Computed values

LiCaAs (space group P63/mmc) by PET-OMat-S (machine-learned potential) → volume per atom 21 Å^3/atom
fluorite-type PtAl2 (space group Fm-3m), -1.2% uniaxial strain along [111] by r2SCAN → volume per atom 17 Å^3/atom; vs experiment: unstrained PtAl2 (Fm-3m): volume = 17.20 Å³/atom (diffraction)
TiVCr4 (space group F-43m) by PBEsol+DMFT → largest lasting magnetic moment of any d shell in the paramagnetic regime 0.142 Bohr magnetons, largest unscreened (instantaneous) d-shell local moment 1.968 Bohr magnetons, quasiparticle mass renormalisation 1.245
Li2CdGeSe2Te2 (space group C2) by SevenNet-0 (machine-learned potential) → volume per atom 28 Å^3/atom
InTaO4 (space group Pnc2) by r2SCAN → density 8.226 g/cm³, mean distance to the closest neighbouring atom 1.950 Å, lattice parameter a 5.237 Å, lattice parameter b 4.804 Å, c-axis lattice parameter 5.773 Å, average distance from the Ta site to its 4 nearest neighbors 1.923 Å
2H-GaAs, +6.75% shear strain between [0001] and [11-20] by r2SCAN → strain energy Es 12.38 meV atom⁻¹, shear stress τ 2.568 GPa
NbRuP (space group F-43m) by PET-MAD-S 1.6 (machine-learned potential) → bulk modulus B0 178 GPa
AgCuGa2Te3S (space group Cm) by HSE06 → calculated band-gap energy 0.6 eV
CaLuNi2As2 (space group P-3m1) by HSE06 → calculated band-gap energy 0.0 eV
ordered AlP0.75As0.25 (space group R3m) by PET-OMat-S (machine-learned potential) (remark: without LO-TO splitting) → highest Γ-point phonon frequency 450 cm⁻¹
M-fergusonite LuNbO4 by r²SCAN+D3(BJ)-ATM (remark: doubtful: it includes the strain energy of another functional's geometry) → ΔEf -3.5 eV atom⁻¹
Mg2Hg5Te7 (space group R3m) by PBEsol → ΔEf -0.3 eV atom⁻¹
ordered Sr0.5Ca0.5AlSiO4F (space group C2), -1.5% biaxial strain in the (010) plane by HSE06 → calculated band-gap energy 7.3 eV
TiSiC2 (space group P-4m2), -2% uniaxial strain along [001] by r2SCAN → strain energy Es 3.339 meV atom⁻¹, tension-positive uniaxial stress -4.382 GPa
HfS (space group I4_1md) by RPA@r²SCAN → total energy with respect to the P-6m2 structure 27.96 meV atom⁻¹
ordered Ba0.5Ca0.5HN (space group I4_1md) by PET-OMAD-S (machine-learned potential) → ΔEf -0.7 eV atom⁻¹